First-principles data

NaLiO (F-43m, No. 216) / B3LYP / calculated energy band gap: 5.11 eV
Mg2SiO4 (Fd-3m) / PBE+D3 / calculated energy band gap: 4.94 eV [observed: Mg2SiO4 (forsterite, Pnma): band gap = 8.7 eV (300 K, normal-incidence specular reflectance)]
vacancy-ordered double perovskite Cs2PtCl6 (Fm-3m) / GW (G0W0@PBEsol) / calculated energy band gap: 4.31 eV [observed: optical gap = 2.16 eV (powder)]
CdMgSn2O6 (R3, No. 146) / PBE+D3(BJ) / calculated energy band gap: 1.47 eV
AlFe2Si(1 1 0) surface (Fm-3m, No. 225), d_slab = 7.9 Å / PBEsol (remark: doubtful) / calculated energy band gap: 0.00 eV
InGaAs2(11-20) surface (P3m1, No. 156), d_slab = 8.3 Å / HSE06 / calculated energy band gap: 1.89 eV [observed: Ga0.5In0.5As (alloy, F-43m): band gap = 0.72 eV (polycrystal, 300 K, direct, n = 5e16 to 2.5e18 cm-3, photoconductivity)]
Cd3Se2Te(11-20) surface (P3m1, No. 156), d_slab = 8.8 Å / HSEsol / calculated energy band gap: 2.12 eV
rock-salt CsCl(0 0 1) surface, d_slab = 6.9 Å / HSE06 / calculated energy band gap: 5.78 eV [observed: bulk CsCl (Pm-3m): band gap = 8.0 eV]